We ran DFT-PBEsol on Fe3NiB2 [Fmm2] (-2% uniaxial strain along [001]) and found that its lattice constant a is 4.200 Å, its unit-cell edge length b is 7.068 Å, its c lattice constant is 6.951 Å, its density is 7.978 g/cc, its mean distance to the closest neighbouring atom is 2.117 Å and its shortest Fe nearest-neighbour distance is 2.118 Å. When VWN2 [Imm2] (+1.6% [001] uniaxial strain) is calculated with DFT-PBE, the D(E) averaged from about 0.2 eV below to about 0.2 eV above E_F is 0.539 states/eV per atom, the average electron speed at the Fermi level is 3.725 10⁵ m/s, the E_strained − E_unstrained is 4.239 meV atom⁻¹ and the uniaxial stress σ (positive in tension) is 8.949 GPa. We ran DFT-PBE on BiNbO4 [P-4m2] and found that its computed energy gap is 0.5 eV. When BiNbO4 (Pnna) is measured, the band gap is 3.08 eV (powder, diffuse reflectance). When AlTaO4 [C2/m] ((001) biaxial strain, ε = +1.5%) is calculated with DFT-PBE (remark: doubtful), the hole effective mass (harmonic mean over directions) is 3.140 mₑ. When VAl3O6 [R3] is calculated with DFT-PBEsol, the lattice constant a is 4.849 Å, the c lattice constant is 13.19 Å, the density is 4.228 g/cc and the mean distance to the closest neighbouring atom is 1.877 Å. We ran DFT (r2SCAN) on AgInSnO4 [Pmc2_1] and found that its density is 7.303 g/cc, its mean distance to the closest neighbouring atom is 2.093 Å, its lattice constant a is 3.215 Å, its unit-cell edge length b is 5.755 Å, its c lattice constant is 9.964 Å and its average Ag-site bond length (3 nearest neighbors) is 2.295 Å. We ran GLLB-SC on NaBiSn2O6 [P4mm] (under an applied pressure of 3 GPa) and found that its computed energy gap is 3.9 eV. When enargite-type Cu3PS4 is calculated with DFT (r2SCAN) (remark: without LO-TO splitting), the highest-frequency Γ mode without LO–TO splitting is 497 1/cm. Measurements on it find a highest zone-centre phonon of 539 cm⁻¹ (298 K, A' mode, IR and Raman). When Au4PbSnP4 [Amm2] ((001) biaxial strain, ε = -2.25%) is calculated with DFT (r2SCAN), the average volume per atom is 20 A^3/atom. When BaTeO4 [F-43m] is calculated with DFT-PBEsol, the density is 4.358 g/cc, the mean distance to the closest neighbouring atom is 2.073 Å, the lattice constant a is 7.944 Å and the average Te-site bond length (4 nearest neighbors) is 1.833 Å. When body-centered tetragonal ZnO is calculated with DFT-PBEsol, the minimum optical phonon frequency ω_min at the Γ point (imaginary modes negative) is 37.86 1/cm. We ran PET-MAD-S 1.6 (machine-learned potential) on ordered Mo0.5W0.5N [P-6m2] ((10-10) biaxial strain, ε = +1.6%) and found that its E_strained − E_unstrained is 8.536 meV atom⁻¹ and its average in-plane stress (tensile positive) is 8.676 GPa.